First-principles data

PtY (#63) | SG4 | volume 21.5 Å³ per atom
Pd7V (#139) | GFN1-xTB (tight binding) | volume 14.9 Å³ per atom
Pb3PtLa2 (#44) | HSE06 | volume 30.1 Å³ per atom
CaAl3Ge (Cm) | PBEsol | volume 20.2 Å³ per atom
AlMoO4 (#65) | PBEsol | volume 9.8 Å³ per atom
Zn5Au (#189) | r2SCAN | volume 14.5 Å³ per atom
HfMoVN3 (Imm2) | TM | volume 10.2 Å³ per atom
IrCe (#194) | r2SCAN | volume 23.0 Å³ per atom
Si6GeCSn4 (#5), +1.2% biaxial strain parallel to (001) | PET-MAD-S 1.6 (machine-learned potential) | volume 22.9 Å³ per atom
Sn2Au2Ba (#139) | MACE-MPA-0 (machine-learned potential) | volume 27.5 Å³ per atom [measured: Sn2Au2Ba (P4/nmm): volume 25.76 Å³/atom (273 K, diffraction)]
ordered In0.4Ga0.6As0.4Sb0.6 (#44) | HSE06 | volume 28.7 Å³ per atom
Zr4Ru (I4/m) | r2SCAN | volume 20.7 Å³ per atom
SnMoTe4 (Pmmn) | rVV10 | volume 30.5 Å³ per atom
GaBNAs (#187), +0.5% biaxial strain parallel to (0001) | r2SCAN+D3(BJ) | volume 16.2 Å³ per atom
ScPt2Ga (I4/mmm) | HSE06 | volume 15.8 Å³ per atom
Sc2SbSe (#123) | r2SCAN | volume 23.1 Å³ per atom
Sc3As2Se (#71) | PET-OMAD-S (machine-learned potential) | volume 19.8 Å³ per atom
Cu3RuTi4 (#99) | HSE06 | volume 14.5 Å³ per atom
SiTe2 (#15) | LDA | volume 32.6 Å³ per atom
Mg2HfZrN4 (P2/m), +2.4% biaxial strain in the (010) plane | MS1 | volume 11.7 Å³ per atom
In2AuSrGe (#107) | r2SCAN | volume 24.6 Å³ per atom
La4As3Sb (Cmmm) | PET-OMAD-S (machine-learned potential) | volume 30.3 Å³ per atom
TaSe2 (#166), uniaxially strained by -2.25% along [11-20] | LDA | volume 20.9 Å³ per atom [measured: unstrained TaSe2 (P63/mmc): volume 21.75 Å³/atom (diffraction)]
ordered GaSb0.75As0.25 (#160) | PBEsol | volume 27.1 Å³ per atom